Calculated properties

compound & space group & case & functional & remark & result & observed \\
\hline
Ru$_3$Rh & Pmm2, #25 & - & LDA & doubtful & avg. Fermi velocity v$_F$ 4.744 10⁵ m/s & - \\
Ge$_2$ZrTiO$_6$ & Pmm2, #25 & at 3 GPa & PBEsol & - & distance from Ti to its farthest first-shell neighbor 1.714 angstrom; ΔV/V -3.149 % & - \\
GeSi$_2$N$_4$ & Imma, #74 & -1.6% biaxial strain in the (001) plane & GFN1-xTB (tight binding) & - & computed E$_g$ (direct) 1.358 eV & - \\
SnS & - & sheet, +0.8% uniaxial strain along a shortest lattice vector & LDA & without LO-TO splitting & highest-frequency Γ mode without LO–TO splitting 299 1/cm & - \\
elemental silver & Fm$\bar{3}$m, #225 & - & PBE & - & atomic volume 17.8 Å3/atom & volume = 17.06 Å³/atom (diffraction) \\
Al3PAsSb & Cm & - & PET-MAD-S 1.6+D3(BJ) (machine-learned potential) & - & shear modulus (VRH average) 36.94 GPa; Hill-averaged Young's modulus 93.40 GPa & - \\
MgSc$_2$C$_2$ & P$\bar{3}$m1, #164 & - & revPBE & - & enthalpy of formation -0.17 eV/atom & - \\
CrNbSe$_4$ & - & 2D sheet & HSE06 & - & computed E$_{gap}$ 0.00 eV & - \\
TaNbP2 & Imm2 & +1% uniaxial strain along [100] & r2SCAN & - & atomic volume 15.9 Å3/atom & - \\
2H-silicon carbide & P6$_3$mc, #186 & +1.5% biaxial strain in the (0001) plane & PBE & - & E$_{strained}$ − E$_{unstrained}$ 8.139 meV/atom; mean in-plane stress σ$_∥$ (positive = tensile) 8.244 GPa & - \\
h-boron nitride & P6$_3$/mmc, #194 & - & LDA & doubtful & hole eff. mass (directional harmonic avg.) 1.084 m_e & - \\
cubic perovskite KPbCl$_3$ & - & - & LDA & without LO-TO splitting & highest-frequency Γ mode without LO–TO splitting 146 1/cm & - \\
MgCuO2 & P3m1 & - & PBE & - & net spin moment 0.17 Bohr magnetons per atom & - \\
ordered In$_{0.5}$Ga$_{0.5}$AlS$_3$ & P-3m1, trigonal & - & PBE+D2 & - & electron band mass 0.46 m_e & - \\
3R-MoSSe & - & -3% biaxial strain in the (0001) plane & GFN1-xTB (tight binding) & doubtful: it relaxed to a cell whose proportions differ from the given one's by over 8% & computed E$_g$ (direct) 1.679 eV & - \\
Pt$_2$ZnSe$_3$ & P$\bar{3}$m1, #164 & - & PET-OMat-S (machine-learned potential) & - & lowest optical-branch frequency at the BZ center (negative for an imaginary mode) 68.09 1/cm & - \\
MgInAlO$_4$ & Imma, #74 & +2% uniaxial strain along [001] & PBEsol & - & distance from Al to its farthest first-shell neighbor 1.983 angstrom; average transverse strain -0.733 % & - \\
beta-germanium(IV) nitride & P6$_3$/m, #176 & - & PBEsol & - & atomic volume 12.4 Å3/atom & - \\
AlB$_3$N$_4$ & Pm, #6 & -1% uniaxial strain along [100] & GFN1-xTB (tight binding) & - & atomic volume 8.0 Å3/atom & - \\
TaVS$_5$ & Pm, #6 & - & PET-OMAD-S (machine-learned potential) & without LO-TO splitting & highest-frequency Γ mode without LO–TO splitting 425 1/cm & - \\
Ga$_6$AlN$_3$As$_4$ & R3m, #160 & +1% biaxial strain in the (0001) plane & PBEsol & - & atomic volume 17.8 Å3/atom & - \\
cubic strontium titanium oxide & Pm$\bar{3}$m, #221 & at 6 GPa & TASK & doubtful & hole eff. mass (directional harmonic avg.) 1.157 m_e & - \\
FePSe$_3$ & R$\bar{3}$, #148 & at 1.5 GPa & PBE+D3(BJ) & doubtful & atomic volume 17.9 Å3/atom & FePSe3 (R3) at ambient pressure: volume = 22.43 Å³/atom (diffraction) \\
CoAgCu$_2$ & C2/m, #12 & +1% biaxial strain in the (001) plane & EAM (force field) & - & E$_{strained}$ − E$_{unstrained}$ 0.500 meV/atom; mean in-plane stress σ$_∥$ (positive = tensile) 0.576 GPa & - \\
CuLiO$_6$Ta$_2$ & R3 & - & PBEsol & - & atomic volume 10.7 Å3/atom & - \\
Sn3Si5C4Ge4 & P3m1 & at 7.5 GPa & LDA & - & N(E) within ~0.4 eV of E$_F$ 0.152 states/eV per atom & - \\
Al$_3$AsSb$_2$ & P3m1, #156 & - & HSE06 & - & computed E$_{gap}$ 1.02 eV & - \\
PbSrTi2O6 & P4/mmm & - & WC & - & computed E$_{gap}$ 1.54 eV & Pb0.5Sr0.5TiO3 (alloy): optical gap = 3.55 eV (film) \\
Ga$_3$P$_2$As & P3m1, #156 & at 4 GPa & GW (G0W0@PBE) & - & computed E$_{gap}$ 1.78 eV & - \\
ordered Al$_{0.75}$Ga$_{0.25}$Sb & P$\bar{4}$3m, #215 & at 1.5 GPa & PBE & - & atomic volume 29.3 Å3/atom & - \\
Fe$_4$Co$_3$Pt & Cmmm, #65 & - & EAM (force field) & - & bulk modulus 213 GPa & - \\
ordered W$_{0.5}$Mo$_{0.5}$Se$_3$ & P4/mmm, #123 & - & PBE & - & ρ 5.168 g/cm3; mean distance to the closest neighbouring atom 2.468 angstrom; cell length a 6.998 angstrom; unit-cell parameter c 4.945 angstrom; mean Se-site bond distance (CN = 2) 2.473 angstrom & - \\